Simulation summary

BeCd$_3$Se$_4$ in I$\bar{4}$2m, using the BeZn$_3$Se$_4$ cell parameters | GGA-PBEsol | theoretical E$_g$ 1.48 eV
MoC (molybdenum monocarbide) in Cmcm | HSE | theoretical E$_g$ 0.00 eV [experimental value: MoC (phase not stated): band gap = 0 eV (a metal, no gap)]
WO$_2$ (tungsten(IV) oxide) in R3m | HSE06+D3(BJ) | theoretical E$_g$ 1.62 eV
SnSb2Te4 in R-3m, +1.2% biaxial strain in the (0001) plane | r2SCAN+rVV10 | theoretical E$_g$ 0.34 eV
CTe in P2$_1$3 | HISS | theoretical E$_g$ 0.00 eV
TiTaRuAl in Pmmm | r2SCAN+SOC | theoretical E$_g$ 0.00 eV
RbTlCuAuI$_4$ in C2, ε_[100] = +1%, uniaxial | WC (remark: doubtful: the k-points may have missed a band edge, or a crossing of bands) | theoretical E$_g$ 2.49 eV
cubic dilithium sulfide | mBEEF | theoretical E$_g$ 4.35 eV
tetragonal copper cadmium germanium selenide | HSE | theoretical E$_g$ 0.87 eV [experimental value: band gap = 1.14 eV (powder, external quantum efficiency edge)]
Cu2CdPbSTe3 in Cm | HISS (remark: doubtful) | theoretical E$_g$ 0.48 eV
ZrMoZn$_4$ in F$\bar{4}$3m, under biaxial strain of +0.5% in the (111) plane | rMS-RPBEl | theoretical E$_g$ 0.00 eV
NbW$_4$Mo in C2/m | HSE | theoretical E$_g$ 0.00 eV
Sc$_6$As$_2$PSb$_3$ in C2/m | HSE | theoretical E$_g$ 0.00 eV
MgCdZn2Se4 in R3m | DSH | theoretical E$_g$ 2.72 eV
PbO2 in I4/m | rev-vdW-DF2 | theoretical E$_g$ 0.45 eV [experimental value: PbO2 (β, P42/mnm): optical gap = 1.7 eV]
LiBaAlSb$_2$ in I$\bar{4}$m2 | HSE | theoretical E$_g$ 0.84 eV